| Compound | Symmetry | Case | experimental value | Theory | Remark | Result |
|---|---|---|---|---|---|---|
| orthorhombic TeSeO4 | Ima2 | - | TeSeO4 (Cc): density 4.927 g/cm³ (X-ray diffraction) | r²SCAN | - | calculated density 4.76 g/cm3; E_compound − E_competing phases -11 meV atom⁻¹; crystal binding energy relative to isolated atoms 3.59 eV atom⁻¹ |
| Bi12AuTa3O28 | P1 | (100) surface | - | r²SCAN | perhaps lowered by a distortion | surface energy σ 0.7 J m-2 |
| rhombohedral Sn12RaTe13 | R-3 | start: r²SCAN | - | GW (G0W0 from r2SCAN) | - | calculated bandgap 0.7 eV |
| rhombohedral Sn2Ru8Fe2Ti5Si3 | R-3m | - | - | HSE | - | calculated bandgap 0.2 eV |
| (111) Cr23C6-type Fe23B6 surface | - | - | - | r²SCAN | - | surface energy σ 2.4 J m-2 |
| Ti8Nb3SbO26 | P1 | - | - | HSE | - | calculated bandgap 3.6 eV |
| tetragonal ordered Mg0.5Zn0.5O | P4/mmm | - | - | G0W0 from r2SCAN, before the exciton | - | calculated fundamental gap from G0W0 without electron–hole interaction 4.18 eV |
| (311) cubic Al2Sc6N surface | Fm-3m | - | - | r²SCAN | - | work function 3.4 eV |
| monoclinic PtLiAsS2 | P21 | - | - | rev-vdW-DF2 | - | formation energy -0.6 eV atom⁻¹ |
| (21-30) hexagonal TaTiN2 surface | P-6m2 | - | - | r²SCAN | - | surface energy σ 2.9 J m-2 |
| (0001) trigonal Mo2NiO7 surface | P-3 | - | - | r2SCAN+U+rVV10 | - | depth of the valence band maximum below the vacuum level in semilocal DFT 9.22 eV; CBM depth below vacuum (semi-local functional) 6.70 eV |
| rhombohedral Au3Pt2 | R-3m | - | - | r²SCAN | - | formation energy 0.0 eV atom⁻¹ |
| ZrPdAgAu | Pmn21 | - | - | HSE | - | calculated bandgap 0.0 eV |
| hexagonal Co4Th7Si9 | P-6 | - | - | r²SCAN | - | volume 20 Å3/atom |
| triclinic V2CuO5 | P1 | - | - | r²SCAN | - | magnetic moment 0.0 μB/atom |
| LuTaOs2 | Fm-3m | (110) surface | - | r2SCAN+rVV10 | - | work function 4.4 eV |
| Ti3TaAl8 | Imm2 | - | - | r²SCAN | - | calculated density 4.75 g/cm3; E_compound − E_competing phases 19 meV atom⁻¹; crystal binding energy relative to isolated atoms 4.65 eV atom⁻¹; total DOS at the Fermi energy 0.41 per eV per atom |
| (013) orthorhombic Mn2B surface | Fddd | - | - | RPBE | - | N adsorption energy (RPBE) -1.15 eV |
| BiOF | Pnma | - | BiOF (P4/nmm): volume 14.66 Å³/atom (diffraction) | r2SCAN+D4 | - | volume 14 Å3/atom |
| triclinic ReLiO4 | P-1 | - | ReLiO4 (phase not stated): density 4.61 g/cm³ | r²SCAN | - | calculated density 5.27 g/cm3; E_compound − E_competing phases 10 meV atom⁻¹; crystal binding energy relative to isolated atoms 5.40 eV atom⁻¹ |
| triclinic Nb15CrNi8O48 | P1 | - | - | r2SCAN+U | the magnetic order is undecided | maximum magnetic moment on an individual atom 1.70 μB; saturation magnetisation μ_0M_s 0.13 T; E(lowest non-FM order) − E(FM) -1 meV per magnetic atom |
| orthorhombic ScGe | Cmcm | face: (0 1 0) | - | r²SCAN | - | Wulff-averaged surface energy 1.09 J m-2; fractional area of the dominant set of symmetry-equivalent faces on the Wulff polyhedron 70 %; flatness of the minimum-surface-energy crystal shape 1.07; elongation of the Wulff shape 1.03; Wadell sphericity of the Wulff polyhedron 0.87; energy of formation of a 5 nm nanocrystal -0.717 eV atom⁻¹ |
| tetragonal KTe2 | I4/mcm | - | - | r²SCAN | - | modulus of rigidity 9.4 GPa; modulus of elasticity in tension 24.4 GPa |
| trigonal ReCu2Cl6 | P321 | - | - | r2SCAN+rVV10 | - | modulus of rigidity 11 GPa; modulus of elasticity in tension 30 GPa |